DFT results

compound  space group  system  method  remark  result  expt.
HfSSe  -  two-dimensional (2D) nanosheet, biaxial strain ε∥ = +1.6%  DFT (PBEsol)  -  mean distance to the nearest neighbour 2.590 Å; height between the outermost atoms 2.959 Å; shortest distance from Hf to its first shell of neighbours 2.545 Å; longest distance from Hf to its first shell of neighbours 2.678 Å  -
In₃GaSe₂S₂  P3m1  (0001)-plane biaxial strain: +3%, cell clamped out of plane  DFT-LDA  -  computed band gap 0.3 eV  -
PtSiCSn  P3m1  -  DFT-LDA  -  computed band gap 0.0 eV  -
TiPd5  F-43m  -  DFT (PBE)  -  density of states within about 0.2 eV of the Fermi level 0.783 states/eV per atom  -
rutile TiO2  P42/mnm  +3.6% biaxial strain in the (001) plane, other dimensions held  DFT (PBEsol)  -  computed band gap 1.9 eV  unstrained TiO2 (rutile, P42/mnm): band gap 3.0 eV (bulk)
Fe₄Co₃Ni  P4/mmm  [100], [001] shear strain component = +1.12%  DFT-LDA  -  density of states within about 0.2 eV of the Fermi level 1.064 states/eV per atom; spin polarisation near the Fermi level -72.60 %; largest spin moment on one atom 2.659 μB  -
antiperovskite Ca₃NBi  Pm3̄m  -  DFT (PBE)  doubtful: the gap is so narrow that the bands may be inverted  hole mass (harmonic mean over directions) 0.102 m_e  -
NbMo  Cmmm  -  MACE-MPA-0 (machine-learned potential)  -  volume 17 Å³ per atom  -
AlAs  Pa3̄  -  B3LYP  -  computed smallest direct gap 1.502 eV  AlAs (F-43m): smallest direct gap 3.13 eV (Γ point)
delta-NbN  -  -  MACE-MPA-0 (machine-learned potential)  -  shear modulus (Hill average) 63.73 GPa; Young's modulus (Hill average) 179.8 GPa; elastic constant C11 635.3 GPa; elastic constant C12 184.8 GPa; elastic constant C44 17.09 GPa  shear modulus 165 GPa (Voigt average of elastic constants measured by neutron scattering), Young's modulus 360 GPa (cubic, 298 K), C11 608 GPa (295 K, neutron scattering), C12 134 GPa (295 K, neutron scattering), C44 117 GPa (295 K, neutron scattering)
InScN₂  Cm  -  DFT (r2SCAN)  -  static permittivity 12  -
cubic perovskite PbSnO3  Pm-3m  -  SCAN  -  volume 14 Å³ per atom  PbSnO3 (Fd-3m): volume 15.39 Å³/atom (diffraction)
MnFe₂PtNi₁₂  R3̄m  -  DFT (PBEsol)  -  net moment 1.0 μB per atom  -
Li₂ReNi₃O₈  R3̄m  -  PBE+U  -  volume 11 Å³ per atom  -
TaPtS₄  P2/m  -  DFT-LDA  -  density of states within about 0.2 eV of the Fermi level 0.564 states/eV per atom  -
Zn₅S₂Se₂Te  I4̄m2  -  Stillinger-Weber (force field)  -  lowest optical phonon at the zone centre (negative if imaginary) 54.22 cm⁻¹  -
hexagonal Na₃Bi  P6₃/mmc  -  PET-OMat-S (machine-learned potential)  -  volume 32 Å³ per atom  -
cubic BP  -  -  DFT (PBEsol)  -  lattice constant a 4.523 Å; density 3.000 g/cm³; mean distance to the nearest neighbour 1.958 Å; shortest distance from B to another atom 1.958 Å  a = 4.538 Å (zincblende, 298 K), density 2.97 g/cm³ (cubic, theoretical density)
RhCo₃  Pm3̄m  -  revPBE  -  density of states within about 0.2 eV of the Fermi level 1.316 states/eV per atom; mean Fermi velocity 2.840 10⁵ m/s; spin polarisation near the Fermi level -56.63 %; largest spin moment on one atom 1.805 μB  -
CuPt-ordered In₂AsSb  R3m  -  DFT (r2SCAN)  -  shear modulus (Hill average) 24.60 GPa; Young's modulus (Hill average) 63.19 GPa; elastic constant C11 85.94 GPa; elastic constant C12 32.46 GPa; elastic constant C13 27.25 GPa; elastic constant C33 94.05 GPa  -
La₂SSe₂  P6̄m2  -  PBE+D4  -  energy of formation -1.8 eV per atom  -
InAlO₃  R32  under uniaxial strain of +2.25% in the [0001] direction, other dimensions fixed  SevenNet-0 (machine-learned potential)  -  energy relative to the unstrained cell 4.420 meV/atom; uniaxial stress, positive in tension 5.707 GPa  -
Al₃P₂Sb  Imm2  -  GW (G0W0 from PBE)  -  computed band gap 1.5 eV  -
BaCd3Te4  Pm-3m  -  DFT (PBE)  -  shear modulus (Hill average) 11.75 GPa; Young's modulus (Hill average) 31.70 GPa; elastic constant C11 62.43 GPa; elastic constant C12 21.26 GPa; elastic constant C44 7.93 GPa  -
Cd3Hg2S2Te3  Cm  -3% biaxial strain in the (001) plane  DFT-LDA  -  volume 29 Å³ per atom  -
NaKNiF4  I4mm  -  vdW-DF  doubtful: it includes the strain energy of another functional's geometry  energy of formation -2.6 eV per atom  -
TiNbV₂N₄  P3m1  -  PET-OMat-S (machine-learned potential)  without LO-TO splitting  top optical phonon 695 cm⁻¹  -
GeSi₂  P3m1  -  GFN1-xTB (tight binding)  -  elastic constant C44 37.42 GPa; Poisson's ratio (Hill average) 0.277; Vickers hardness (empirical estimate) 6.352 GPa; longitudinal speed of sound in a polycrystal 6.589 km/s; transverse speed of sound in a polycrystal 3.662 km/s; elastic Debye temperature 428.7 K  -
CaHfRu4Ge4  C2/m  -  DFT (PBE)  -  density of states within about 0.2 eV of the Fermi level 0.532 states/eV per atom  -
BVO₄  I4̄  uniaxially strained by +0.8% along [110]  DFT (r2SCAN)  -  hole mass (harmonic mean over directions) 2.202 m_e  -
Fe₃Co₂Ni  Cmmm  (001)-plane biaxial strain: +2%, cell clamped out of plane  DFT (PBE)  -  net moment 2.1 μB per atom  -
LaTeCl  P4/nmm  -  GW (G0W0 from PBE)  -  computed band gap 1.3 eV  -